GGA-PBEsol run on LaY3O6 (R3) finished: enthalpy of formation = -3.56 eV/atom
PET-OMAD-S (machine-learned potential) run on Sn3Si11 (R3m) finished: incompressibility = 72 GPa
mBEEF run on Ta3Nb3C4 (Amm2) finished: near-Fermi-level density of states (DOS, window half-width ≈ 0.4 eV) = 0.401 states/eV per atom, ΔE_mix vs. P4/mbm Nb3C2 and P4/mbm Ta3C2 = 4.080 meV atom⁻¹
HSE run on Cs2Na2HfSe3S (P1) finished: calculated smallest valence-to-conduction band gap at the same k-point = 3.751 eV
PBEsol+D3(BJ) run on MgCdZnSe3 (P3m1) finished: hole conductivity effective mass (directional harmonic mean) = 0.293 m_e
GGA-PBEsol run on Sn4Pb (I4/m) finished: volume per atom = 27.3 Å^3/atom
r2SCAN+SOC run on RbCO3 (R-3c), -3.6% biaxial strain in the (11-20) plane (remark: doubtful: the average over energy may be far from the value at the Fermi level itself, and can even change the other way) finished: near-Fermi-level density of states (DOS, window half-width ≈ 0.2 eV) = 1.100 states/eV per atom
r2SCAN+D3(BJ)-ATM run on Sc4O4I3Br (Cm) finished: enthalpy of formation = -3.01 eV/atom
r2SCAN+D3(BJ) run on SnPtS2Te2 (P2/m), -1.2% uniaxial strain along [100] (remark: without LO-TO splitting) finished: highest phonon wavenumber at q = 0 (without LO–TO splitting) = 314 cm^-1
r²SCAN run on elpasolite Cs2KGaF6 finished: calculated bandgap = 7.31 eV
B3LYP run on Ba2In2O5 (Ima2), +1.2% uniaxial strain along [100] finished: calculated bandgap = 2.49 eV [experimental value: Ba2In2O5 (Ima2): optical gap = 2.94 eV (at an unstated temperature, by diffuse reflectance spectroscopy, on a polycrystal)]
r²SCAN run on MgZn3STeSe2 (Pmm2) finished: enthalpy of formation = -0.91 eV/atom
HSE run on WSi5C6 (P3m1) finished: near-Fermi-level density of states (DOS, window half-width ≈ 0.4 eV) = 0.121 states/eV per atom
r²SCAN run on PdPt3Ag2Ga2 (I4mm) finished: volume per atom = 15.3 Å^3/atom
r²SCAN run on Mg2Hg2SeTe3 (P3m1) (remark: without LO-TO splitting) finished: highest phonon wavenumber at q = 0 (without LO–TO splitting) = 270 cm^-1
DFT-LDA run on RbNaBr2 (R-3m) finished: CBM effective mass = 0.31 m_e